Ga$_2$AlBP$_4$ [#156] by PBEsol → average volume per atom 18 Å³/atom
MgZnSe$_2$ (magnesium zinc selenide) [#156], +0.8% biaxial strain in the (0001) plane by PBE → average volume per atom 26 Å³/atom
MnFe2 [Cmme], +0.8% biaxial strain in the (100) plane by PBEsol → average volume per atom 11 Å³/atom
fcc Pd by LDA → average volume per atom 14 Å³/atom [experiment: volume 14.71 Å³/atom (diffraction)]
Mg-Ni-Zn compound MgNiZn [#74], -1.5% uniaxial strain along [100] by SevenNet-l3i5 (machine-learned potential) → average volume per atom 15 Å³/atom
SrB$_6$ (strontium boride) [#221], -2.4% uniaxial strain along [110] by PET-OMAD-S (machine-learned potential) → average volume per atom 10 Å³/atom
Pd$_5$NiGe$_3$ (palladium nickel germanide) [#38], -1.6% biaxial strain in the (001) plane by PBEsol → average volume per atom 14 Å³/atom
HfSSe [P3m1], +2% uniaxial strain along [11-20] by LDA → average volume per atom 22 Å³/atom
CaPbSn$_2$O$_6$ (calcium lead tin oxide) [#123] by LDA → average volume per atom 13 Å³/atom
GaAlAsSb [#6] by WC → average volume per atom 26 Å³/atom
ZnRuP$_2$ (zinc ruthenium phosphide) [#160] by PBE → average volume per atom 19 Å³/atom
CuAu-ordered GaAlAs$_2$ by rSCAN → average volume per atom 23 Å³/atom
SiSe$_2$ [#205] by LDA → average volume per atom 19 Å³/atom [experiment: SiSe2 (Ibam): volume 28.25 Å³/atom (diffraction)]
In$_4$As$_3$Sb [#8] by SevenNet-l3i5+D3(BJ) (machine-learned potential) → average volume per atom 30 Å³/atom
K$_2$NaGaAs$_2$ (potassium sodium gallium arsenide) [#72] by PET-MAD-S 1.6+D3(BJ) (machine-learned potential) → average volume per atom 26 Å³/atom [experiment: volume 27.31 Å³/atom (diffraction)]
L12 MnPt$_3$ [#221] by SevenNet-0 (machine-learned potential) → average volume per atom 15 Å³/atom [experiment: volume 14.83 Å³/atom (diffraction)]
La2TiScO6 [P4/mmm] by PBEsol → average volume per atom 13 Å³/atom
MgZn$_3$O$_4$ (magnesium zinc oxide) [#156] by SevenNet-0 (machine-learned potential) → average volume per atom 12 Å³/atom
Zr$_4$AlN$_3$ (zirconium aluminum nitride) [#194] by PBE → average volume per atom 14 Å³/atom
Ti-W-Ta compound TiW$_2$Ta$_2$ [#8], -3.6% uniaxial strain along [001] by PBE → average volume per atom 17 Å³/atom
GeTi$_3$O$_8$ [#5] by MACE-MPA-0 (machine-learned potential) → average volume per atom 21 Å³/atom
Ba$_2$SrZr$_3$O$_9$ (barium strontium zirconium oxide) [#123] by rigid-ion Morse (force field) → average volume per atom 15 Å³/atom
InGaPAs [#6], +1.5% biaxial strain in the (100) plane by LDA → average volume per atom 24 Å³/atom
HfF$_2$Br$_2$ [#65] by PET-OMAD-S+D3(BJ) (machine-learned potential) → average volume per atom 27 Å³/atom
Li$_2$Au$_3$F$_6$ (lithium gold fluoride) [#12] by SevenNet-0 (machine-learned potential) → average volume per atom 16 Å³/atom
Fe-Co-Ag compound Fe$_2$Co$_3$Ag$_3$ [#47] by EAM (force field) → average volume per atom 14 Å³/atom
Pb$_4$AsTe$_2$Br [#1], Cm order by LDA → average volume per atom 30 Å³/atom
Hf$_3$TiO$_8$ (hafnium titanium oxide) [#10], at 6 GPa by PBE → average volume per atom 12 Å³/atom
La$_3$In$_4$Cl (lanthanum indium chloride) [#140], -1.5% biaxial strain in the (100) plane by PET-OMat-S (machine-learned potential) → average volume per atom 28 Å³/atom
Co3Pd2Ni3 [Pm], +1% biaxial strain in the (001) plane by EAM (force field) → average volume per atom 12 Å³/atom
defect chalcopyrite CdIn$_2$Te$_4$ [#82] by PBEsol → average volume per atom 35 Å³/atom [experiment: volume 34.10 Å³/atom (diffraction)]
Hg$_2$SSe [#156] by Stillinger-Weber (force field) → average volume per atom 27 Å³/atom